Calculated properties

Compound	Symmetry	System	Theory	Remark	Result	experiment
FrCsNaSb	P-3m1, No. 164	-	PBEsol	-	shear modulus (Hill average) 6.87 GPa; Young's modulus (Hill average) 17.10 GPa; elastic constant C11 24.15 GPa; elastic constant C12 8.53 GPa; elastic constant C13 7.63 GPa	-
Mg2Sc6O	Fm-3m, No. 225	at 3 GPa	HSE06	-	volume 20.1 Å³/atom	-
Sc6MnTeSe	P-62m, No. 189	-	r2SCAN	-	formation energy -0.75 eV/atom	-
C4H4AlI3N2	P-1, No. 2	-	PET-MAD-S 1.6+D3(BJ) (machine-learned potential)	-	volume 19.4 Å³/atom	-
TaMo3Se6Te2	P3m1, No. 156	-	r²SCAN+D3(BJ)	-	density of states within about 0.4 eV of the Fermi level 0.207 states/eV per atom; spin polarisation near the Fermi level -2.85 %; largest spin moment on one atom 0.403 μB	-
CrTe2	Pnnm, No. 58	biaxially strained by +1% in the (001) plane, cell otherwise fixed	OFR2	not the ground state	density of states within about 0.2 eV of the Fermi level 0.524 states/eV per atom; largest spin moment on one atom 2.615 μB	-
NaLiMgZrSe4	P2/m, No. 10	uniaxially strained by -1% along [100]	CHGNet 0.3.0 (machine-learned potential)	-	volume 22.5 Å³/atom	-
In2HfBr2I4	C2/m, No. 12	-	r2SCAN	-	electron effective mass 1.09 m_e	-
HfPdCo	I4mm, No. 107	-	r²SCAN+rVV10	-	volume 15.5 Å³/atom	-
Rb2SiH5F	I4mm, No. 107	-	HSE06	-	calculated smallest direct gap 4.229 eV; shear modulus (Hill average) 9.27 GPa; Young's modulus (Hill average) 23.57 GPa; elastic constant C11 32.93 GPa; elastic constant C12 11.88 GPa; elastic constant C13 10.19 GPa	-
Pd8Al	I4/mmm	-	optB88-vdW	-	calculated band gap 0.00 eV	-
C12H16CdN2O8	C2/m	-	HSE06+D3(BJ)	-	volume 9.6 Å³/atom	volume 9.86 Å³/atom (293 K, diffraction)
ScRh4In3	R-3m, No. 166	shear strain of +6.75% between the [1-100] and [0001] directions	PBEsol	-	energy relative to the unstrained cell 14.13 meV/atom; shear stress 4.207 GPa	-
MnBPb	P2_1/m, No. 11	-	HSE06	-	density of states within about 0.2 eV of the Fermi level 0.346 states/eV per atom; spin polarisation near the Fermi level -16.66 %; largest spin moment on one atom 4.118 μB	-
SbBr3	P-31m, No. 162	-	HLE17	-	calculated smallest direct gap 2.665 eV	-
In4Ga2P5As	P3m1, No. 156	-	GFN1-xTB (tight binding)	-	volume 25.0 Å³/atom	-
SrBa2PbTe4	P2/m, No. 10	-	WC	-	volume 38.1 Å³/atom	-
Nb5Si3	I4/mcm	-	HSE06	-	calculated band gap 0.00 eV	band gap 0 eV (metallic, no gap)
Ba4Zn2Al	R-3m, No. 166	-	MACE-MPA-0 (machine-learned potential)	-	shear modulus (Hill average) 11.11 GPa; Young's modulus (Hill average) 27.95 GPa; elastic constant C11 37.10 GPa; elastic constant C12 16.28 GPa; elastic constant C13 10.00 GPa; elastic constant C33 29.07 GPa	-
Sc4O3	I4/mmm, No. 139	-	MACE-MPA-0 (machine-learned potential)	-	formation energy -2.63 eV/atom	-
Rb2MoBr6	Fm-3m, No. 225	-	rVV10+U	-	magnetic moment 0.22 μB/atom	-
ScTiGeN	P-3m1, No. 164	-	r2SCAN	-	bulk modulus 145 GPa	-
SnGeO4	Cmmm, No. 65	(100) biaxial strain, ε = +1.2%	HSE06	-	calculated band gap 2.71 eV	-
TaMoSi	Pnma, No. 62	-	vdW-DF-cx	-	density of states within about 0.4 eV of the Fermi level 0.674 states/eV per atom	-